[PBEsol] BaGeCO (P3m1): density of states within about 0.2 eV of the Fermi energy = 0.850 states/eV per atom, average vF = 2.407 10⁵ m/s
[PBE] CoNi2TeO6 (R3), -1.5% biaxial strain in the (0001) plane: total magnetic moment per atom = 0.30 μ_B/atom
[PBE] cubic O3SrTi, -2.4% (110) biaxial strain: D_calc = 5.146 g/cc, mean nearest-neighbour (NN) spacing = 2.098 Å, shortest Sr–X distance (X in the first shell) = 2.720 Å, maximum distance from Sr to its first-shell neighbors = 2.829 Å, strain component in the direction normal to (110) = 1.525 % [expt.: unstrained O3SrTi (Pm-3m): density 5.13 g/cm³ (synthetic)]
[LDA] O4ScTa (I-4m2): harmonic average of the effective mass of holes over crystal directions = 1.759 m0
[r2SCAN] F6NiPd2 (Cmce): maximum atom-resolved spin moment = 1.740 μ_B
[PBEsol] Mo (Im-3m), at 3 GPa: V/N = 15.1 Å3/atom [expt.: Mo (Im-3m) at ambient pressure: volume 15.58 Å³/atom (diffraction)]
[PET-OMat-S (machine-learned potential)] Al2CoCu2Ti (Amm2): bulk modulus = 133 GPa
[GFN1-xTB (tight binding)] In4Ga3AlN8 (P3m1), -1.5% biaxial strain in the (11-20) plane: energy relative to the unstrained structure = 3.348 meV per atom, half-trace of the in-plane stress tensor (compression negative) = -2.412 GPa